First-principles data

PBEsol+D3(BJ) predicts that InAl2C [P6_3/mmc, hexagonal] (at 6 GPa) has a V/N of 13.6 Å³/atom.
DFT (PBEsol) gives Ta3Nb2Fe [Cmmm, orthorhombic] (spins ferromagnetic) a V/N of 16.3 Å³/atom.
r2SCAN+rVV10 predicts that C12H14Cl2N2O8 [P-1] has a V/N of 9.8 Å³/atom. In experiments on it, the volume is 10.17 Å³/atom (120 K, diffraction).
HSE06 hybrid DFT gives Sr2LuFeO6 [Fm-3m] a V/N of 12.7 Å³/atom.
HSEsol predicts that ScSi2 [Cmcm, orthorhombic] has a V/N of 16.2 Å³/atom. Experiment gives ScSi2 (P6/mmm) a volume of 15.02 Å³/atom (diffraction).
DFT (PBEsol) predicts that TiV2NbO8 [P2/m, monoclinic] (at 5 GPa) has a V/N of 10.2 Å³/atom.
HSE06 hybrid DFT predicts that Cs2PdF3Br [Amm2, orthorhombic] has a V/N of 27.4 Å³/atom.
r2SCAN meta-GGA gives Sc4InC2Pb [P-6m2, hexagonal] a V/N of 18.7 Å³/atom.
r2SCAN meta-GGA predicts that La2ScAlO6 [P-6m2, hexagonal] has a V/N of 17.6 Å³/atom.
r2SCAN meta-GGA gives CuAlSiTe4 [I-4, tetragonal] (-2% biaxial strain in the (001) plane) a V/N of 29.2 Å³/atom.
DFT (PBEsol) gives Zn2CdO3 [Cmc2_1, orthorhombic] a V/N of 13.1 Å³/atom.
HISS predicts that YGaSnSi [P4/mmm, tetragonal] (+1% biaxial strain in the (110) plane) has a V/N of 21.2 Å³/atom.